At the r²SCAN level, monoclinic PdPt$_{2}$CoSi$_{4}$ (space group Pm, no. 6) shows an electronic density of states near the Fermi level (within about 0.2 eV) of 0.279 states/eV per atom.
According to rev-vdW-DF2, rhombohedral NbHfSe$_{4}$ (space group R$\bar{3}$m, no. 166) (6 GPa) has an electronic density of states near the Fermi level (within about 0.2 eV) of 0.680 states/eV per atom.
At the PBEsol level, orthorhombic MoW$_{3}$C$_{4}$ (space group Imm2, no. 44) (+1.5% strain along the [100] axis, no transverse cell relaxation) shows a calculated E$_{gap}$ of 0.0 eV.
According to PET-MAD-S 1.6+D3(BJ) (machine-learned potential), tetragonal ZnCdTe$_{2}$ (space group P$\bar{4}$m2, no. 115) has a lowest zone-centre optic mode frequency (negative when imaginary) of 47.08 cm⁻¹.
According to PET-OMat-S (machine-learned potential), rhombohedral InAlN$_{2}$ (space group R$\bar{3}$m, no. 166) has a stiffness matrix element C44 of 104.4 GPa, an isotropic Poisson ratio (VRH) of 0.241, a speed of sound (longitudinal, polycrystalline) of 7.255 km/s, a polycrystalline shear wave velocity of 4.239 km/s and a Debye temperature from elastic constants of 635.1 K.
According to r²SCAN, beta-Co has an electronic density of states near the Fermi level (within about 0.2 eV) of 0.657 states/eV per atom, a mean Fermi speed of 5.416 10⁵ m/s, a spin polarisation near the Fermi level of -60.72 % and a largest local magnetic moment (spin contribution) of 1.938 Bohr magnetons. In the lab, Co (cubic close-packed (fcc), nanocrystalline, Fm-3m) shows an ordered moment of 1.8 μB (film, 21.6 nm, for Co, 300 K, SQUID magnetometry).
At the rigid-ion Morse (force field) level, Sc2GeSiO7 (space group Cm) (+1.5% shear strain between [010] and [001]) shows a strain energy of 0.811 meV atom⁻¹ and a shear stress σ$_{s}$ of 1.428 GPa.
According to PBEsol, orthorhombic Al$_{4}$GaSb$_{5}$ (space group Imm2, no. 44) ((100) biaxial strain, ε = +0.75%) has a unit-cell edge length a of 4.340 Å, a cell length b of 21.94 Å, a cell length c of 6.197 Å, a mass per unit volume of 4.428 g/cc, a mean nearest-neighbor separation of 2.670 Å and a shortest center-to-vertex distance in the Ga coordination polyhedron of 2.661 Å.
At the LDA level, monoclinic ReHfSe$_{4}$ (space group P2/m, no. 10) (4 GPa) shows an electronic density of states near the Fermi level (within about 0.2 eV) of 0.483 states/eV per atom.
At the PET-OMat-S (machine-learned potential) level, tetragonal La$_{2}$MgGe$_{2}$ (space group P4/mbm, no. 127) shows an atomic volume of 26 Å³ per atom.
At the LDA level, tetragonal Ga$_{5}$P$_{2}$As$_{3}$ (space group I$\bar{4}$m2, no. 119) shows a unit-cell edge length a of 3.910 Å, a cell length c of 27.58 Å, a mass per unit volume of 5.004 g/cc and a mean nearest-neighbor separation of 2.381 Å.
According to PBEsol, 3R-InCuO$_{2}$ has an effective mass of electrons of 0.49 m_0.